Computed values

compound & theory & calculated energy band gap [eV] & experiment \\
\hline
rhombohedral double perovskite TaBiBa$_{2}$O$_{6}$ & HSE06@PBE & 3.79 & TaBiBa2O6 (R-3): band gap = 3.2 eV (film, 40 nm, optical absorption) \\